First-principles data

At the LDA level, hexagonal diamond Si in P63/mmc (remark: without LO-TO splitting) shows a highest Γ-point phonon frequency of 515 cm-1. In experiments on it, the highest zone-centre phonon is 516 cm⁻¹ (4-layer polytype, powder, Raman at room temperature).
At the PET-OMat-S (machine-learned potential) level, ordered Hf0.25Zr0.75O2 in Pmm2, no. 25 (+3% biaxial strain in the (010) plane) shows a lowest q = 0 optical phonon frequency ν_opt (minus sign if imaginary) of -85.37 cm-1.
According to HSE06@PBE, BaO6BrCl in Cc, no. 9 (+2.4% biaxial strain in the (010) plane) has a calculated min. direct gap of 5.790 eV.
According to PBE, Sc4O3Se3 in P2/m, no. 10 (on the lattice of Sc4O3S3) has a mean nearest-neighbour distance of 2.281 Å and a d_avg (Se site to first-shell neighbours) of 2.802 Å.
According to r2SCAN, the tungsten tantalum chromium nitride WTa5Cr2N8 in C2/m, no. 12 (spins ferromagnetic) has a net magnetic moment μ of 0.2 μB per atom.
According to PBE, the yttrium indium gallium nitride YInGa4N6 in Cm, no. 8 has a calculated min. direct gap of 1.369 eV.
According to revPBE, a nanosheet of titanium(IV) selenide (+0.5% biaxial strain in its plane) has an electronic density of states near the Fermi level (within about 0.2 eV) of 0.223 states/eV per atom, a strain energy of 0.479 meV/atom and an average in-plane stress σ2D (+ tensile, − compressive) of 0.416 N/m.
At the WC level, body-centered tetragonal indium metal shows an atomic volume of 26 Å^3/atom. Measurements on it find a volume of 26.14 Å³/atom (diffraction).
According to PBE+U, LiV2F7 in C2/c has an atomic volume of 12 Å^3/atom.
According to PBE, Al3N2P in P3m1, no. 156 has a ΔHf of -0.8 eV per atom.
According to PW91, B2 AuMg in Pm-3m, no. 221 (remark: doubtful) has a mean Fermi velocity ⟨vF⟩ of 13.09 10⁵ m/s.
According to LDA, the Ti-Au-Cu compound TiAuCu2 in P4/mmm, no. 123 has an electronic density of states near the Fermi level (within about 0.2 eV) of 0.948 states/eV per atom, a spin polarisation near the Fermi level of 8.39 % and a largest single-site spin moment (m_max) of 0.163 μ_B.